{"compound": "ZrSHCl", "space_group": "R3m", "system": "+2.4% uniaxial strain along [1-100]", "method": "r²SCAN+rVV10", "computed Eg^dir [eV]": 2.425}
{"compound": "Zr3CoZn2", "space_group": "P4/mmm", "method": "PET-OMat-S (machine-learned potential)", "remark": "not the ground state", "ΔHf [eV per atom]": -0.28}
{"compound": "ordered Hf₀.₂₅Zr₀.₇₅S₂", "space_group": "No. 6", "method": "r²SCAN+D3(BJ)", "ΔHf [eV per atom]": -1.88}
{"compound": "CaCu2Ag2", "space_group": "I4/mmm", "method": "HSE06", "electronic density of states near the Fermi level (within about 0.2 eV) [states/eV per atom]": 0.325}
{"compound": "WB2", "space_group": "R-3m", "method": "MACE-MPA-0 (machine-learned potential)", "remark": "without LO-TO splitting", "top zone-centre optical mode [cm⁻¹]": 869}
{"compound": "KAlSi", "space_group": "No. 187", "method": "AK13", "remark": "doubtful", "direction-averaged hole mass mh (harmonic mean) [m_0]": 0.600}
{"compound": "TaAgAl₂", "space_group": "No. 123", "method": "HSE06", "computed band-gap energy [eV]": 0.00}
{"compound": "Ga4Al2As5P", "space_group": "Cm", "method": "PBEsol", "ΔHf [eV per atom]": -0.36}
{"compound": "4H-stannic sulfide", "space_group": "No. 186", "method": "rVV10", "remark": "without LO-TO splitting", "top zone-centre optical mode [cm⁻¹]": 330, "experimental value": "SnS2 (P-3m1): highest zone-centre phonon 339 cm⁻¹ (single crystal, room-temperature far-infrared reflectivity)"}
{"compound": "InAlSe₃", "space_group": "No. 12", "system": "at p = 6 GPa", "method": "r²SCAN+D3(BJ)", "atomic volume [Å^3/atom]": 23.1}
{"compound": "Mg₆GeO₈", "space_group": "No. 225", "method": "PBEsol", "lowest zone-centre optic mode frequency (negative when imaginary) [cm⁻¹]": 206.6, "mean clamped-ion dielectric constant": 3.161, "average κL at 300 K [W/m-K]": 14.12, "directionally averaged lattice thermal conductivity at 300 K without isotope scattering [W/m-K]": 14.51, "orientationally averaged refractive index in the long-wavelength limit": 1.778, "birefringence n∥ − n⊥ relative to the optic axis": 0.000}
{"compound": "BeZnSn₂As₄", "space_group": "No. 82", "method": "LDA", "remark": "doubtful: the gap is so narrow that the bands may be inverted", "effective mass of electrons [m_0]": 0.02}
{"compound": "TlAlPAs", "space_group": "No. 160", "method": "r2SCAN", "remark": "without LO-TO splitting", "top zone-centre optical mode [cm⁻¹]": 414}
{"compound": "Pt₂Ag₃Au₃", "space_group": "No. 69", "method": "LDA", "electronic density of states near the Fermi level (within about 0.4 eV) [states/eV per atom]": 0.373}
{"compound": "InAl₂Sn", "space_group": "No. 225", "method": "MS-PBEl", "ΔHf [eV per atom]": 0.16}
{"compound": "CsRb₂MgBr₅", "space_group": "No. 71", "system": "(100) biaxial strain, ε = -0.75%", "method": "LDA", "strain-induced change in total energy [meV/atom]": 0.599, "half-trace of the in-plane stress tensor (compression negative) [GPa]": -0.379}
{"compound": "Zn3HgS4", "space_group": "Cmmm", "method": "PET-OMat-S (machine-learned potential)", "ΔHf [eV per atom]": -0.33}
{"compound": "GaAl2BN4", "space_group": "I-4", "method": "SOGGA", "compression modulus [GPa]": 233}
{"compound": "HfAuAl", "space_group": "No. 38", "method": "r2SCAN", "remark": "doubtful: the cells may differ in a second way, such as a distortion that only some of them made, so their differences needn't come from the stated change", "b-axis lattice constant [Å]": 4.417, "length of lattice vector c [Å]": 7.655, "avg. NN distance rNN [Å]": 2.703}
{"compound": "ordered Sn₀.₄Si₀.₂Ge₀.₄", "space_group": "No. 160", "method": "LDA", "electronic density of states near the Fermi level (within about 0.2 eV) [states/eV per atom]": 0.087}
{"compound": "ordered ZnSe₀.₇₅Te₀.₂₅", "space_group": "No. 156", "method": "PBEsol", "direction-averaged hole mass mh (harmonic mean) [m_0]": 0.243, "G_VRH [GPa]": 26.58, "Young's modulus E in the Hill approximation [GPa]": 69.48, "C11 [GPa]": 97.45, "C12 [GPa]": 44.79}
{"compound": "TiAlSb", "space_group": "No. 129", "method": "PBEsol", "remark": "without LO-TO splitting", "top zone-centre optical mode [cm⁻¹]": 329}
{"compound": "Cs₃AuBr₂", "space_group": "No. 71", "method": "PBEsol", "atomic volume [Å^3/atom]": 46.1}
{"compound": "HfIrCu", "space_group": "Cmcm", "system": "+1.6% biaxial strain in the (010) plane", "method": "AM05", "electronic density of states near the Fermi level (within about 0.2 eV) [states/eV per atom]": 0.583, "strain-induced change in total energy [meV/atom]": 6.728, "half-trace of the in-plane stress tensor (compression negative) [GPa]": 4.384}
{"compound": "Na₂HPS₄", "space_group": "No. 8", "method": "SevenNet-l3i5 (machine-learned potential)", "remark": "doubtful: it relaxed to a cell whose proportions differ from the given one's by over 8%", "Debye temperature from elastic constants [K]": 174.8}
{"compound": "Sn₅GeSi₃C₃", "space_group": "No. 8", "method": "PBEsol", "atomic volume [Å^3/atom]": 20.3}
{"compound": "RbMg₄Bi₃", "space_group": "No. 123", "method": "r²SCAN+D4", "remark": "doubtful: it includes the strain energy of another functional's geometry", "ΔHf [eV per atom]": -0.47}
{"compound": "ScGaAl₂N₄", "space_group": "No. 99", "method": "LDA", "effective mass of electrons [m_0]": 0.21}
{"compound": "InGa2BSb4", "space_group": "Pm", "system": "+2% biaxial strain in the (001) plane", "method": "PBEsol", "remark": "without LO-TO splitting", "top zone-centre optical mode [cm⁻¹]": 480}
{"compound": "LaGeNO₂", "space_group": "No. 74", "method": "MACE-MPA-0+D3(BJ) (machine-learned potential)", "G_VRH [GPa]": 85.14, "Young's modulus E in the Hill approximation [GPa]": 217.8, "Hill-averaged Poisson ratio": 0.279, "polycrystalline longitudinal sound velocity [km s⁻¹]": 6.188, "polycrystalline transverse sound velocity [km s⁻¹]": 3.425, "Debye temperature from elastic constants [K]": 499.2}
{"compound": "Cs₅AuBr₄", "space_group": "No. 139", "method": "TASK", "direction-averaged hole mass mh (harmonic mean) [m_0]": 1.290}
{"compound": "LaCd2", "space_group": "P6/mmm", "method": "PBEsol", "atomic volume [Å^3/atom]": 25.3}